Calculated properties

Within r2SCAN0, Lu8Y7BiO24 (lutetium yttrium bismuth oxide) (#164) is found to have an average volume per atom of 14.7 Å3/atom.

Within r2SCAN+D4, telluronevskite (Bi3TeSe2) (#164) is found to have an average volume per atom of 32.0 Å3/atom.

SrMg24Zn7S32 (P-43m) was studied in r2SCANh, where its average volume per atom equals 22.3 Å3/atom.

Within DFT-HSE06, Ba3Ca2Si2N6 (#15) is found to have an average volume per atom of 17.1 Å3/atom.

Within r2SCAN+rVV10, Li2Sn2S3 (C2/m) is found to have an average volume per atom of 21.3 Å3/atom.

CdAsP (#33) was studied in r2SCAN+rVV10, where its average volume per atom equals 24.9 Å3/atom.

Mn2Fe3Al4 (P-3m1) (no spin) was studied in DFT-r2SCAN, where its average volume per atom equals 11.6 Å3/atom.

SrSbF5 (#57) was studied in r2SCAN+rVV10, where its average volume per atom equals 15.1 Å3/atom. Measurements on it find a volume of 15.55 Å³/atom (diffraction).

Within r2SCAN+rVV10, BaIrO3 (barium iridium oxide) (#15) is found to have an average volume per atom of 13.5 Å3/atom. Experiment gives BaIrO3 (Pm-3m) a volume of 13.79 Å³/atom (diffraction).

Cu2PdTe6 (copper palladium telluride) (#14) was studied in r2SCAN+rVV10, where its average volume per atom equals 24.1 Å3/atom.

Th4C2O (R-3m) was studied in DFT-r2SCAN, where its average volume per atom equals 20.8 Å3/atom.

LuCoC2 (Amm2) was studied in DFT-r2SCAN, where its average volume per atom equals 11.3 Å3/atom.